SevenNet-0 (machine-learned potential) predicts that tetragonal Sr2Zn7Al [P-4m2] has a lowest optical phonon frequency at Γ (imaginary shown as negative) of 40.04 cm^-1.
HSE06+D3 gives cubic Kr [Fm-3m] (at 6 GPa) a computed band gap of 9.2 eV. Experiment gives Kr (solid, Fm-3m) at ambient pressure a band gap of 11.6 eV (single crystal).
r2SCAN gives monoclinic Zr6MoWN12 [Cm] (+1.5% uniaxial strain along [010], other dimensions held) a CBM effective mass of 0.97 mₑ.
r2SCAN predicts that trigonal SrOsFeO6 [P-31m] (remark: not the ground state) has a net spin moment of 0.3 μ_B/atom.
MACE-MPA-0 (machine-learned potential) gives monoclinic Al2Ti2O7 [C2/m] a lowest optical phonon frequency at Γ (imaginary shown as negative) of -191.6 cm^-1.
r2SCAN predicts that tetragonal TaTi5Fe2 [P-4m2] has a formation enthalpy of 0.1 eV/atom.
HSE06 gives monoclinic LuCoGaO4 [Cm] (at 3 GPa) a computed band gap of 3.0 eV.
PBEsol predicts that tetragonal HfCr4Ga3 [P4/mmm] has a shear sound speed (polycrystalline) of 2.820 km/s and a Debye temperature from elastic constants of 386.3 K.
HSE06 predicts that UAs [Pm-3m] has a formation enthalpy of -1.2 eV/atom. When UAs (Fm-3m) is measured, the formation enthalpy is -234.3 kJ/mol (298.15 K, National Bureau of Standards selected thermochemical value).
HSE06 predicts that tetragonal ordered Zr0.5Ti0.5O2 [I41md] (at 12 GPa) has a computed direct gap Eg,dir of 4.265 eV. Experimentally, Zr0.5Ti0.5O2 (alloy, Pbcn) at ambient pressure has a band gap of 3.65 eV (diffuse reflectance at room temperature).
PBEsol gives tetragonal Fe2CoNi9 [P4/mmm] a formation enthalpy of 0.0 eV/atom.
optPBE-vdW predicts that hexagonal LiAgC2 [P-6m2] has a C33 of 372.1 GPa, a C44 of 2.98 GPa and a polycrystalline Poisson's ratio ν (Hill average) of 0.307.
B1WC predicts that ReTe2Cl12 [P-1] has a computed band gap of 2.1 eV.
LDA predicts that beta-Nb2C [P-31m] (-3% uniaxial strain along [11-20]) has an electronic DOS in a window of about ±0.2 eV centered on the Fermi energy of 0.458 states/eV per atom.
HSE06 predicts that Mg3TaAu4 [P4/mmm] (on the lattice of Mg3HfAu4) has a C33 of 117.2 GPa, a C44 of 60.11 GPa, a polycrystalline Poisson's ratio ν (Hill average) of 0.323, a longitudinal acoustic velocity (polycrystalline average) of 3.321 km/s, a shear sound speed (polycrystalline) of 1.698 km/s and a Debye temperature from elastic constants of 215.2 K.
r²SCANh predicts that C18H10Cl2O2S2 [P-1] (at 1 GPa) has a computed band gap of 1.9 eV. Experiment gives C18H10Cl2O2S2 (P-1) at ambient pressure an optical gap of 2.08 eV (295 K, optical spectroscopy).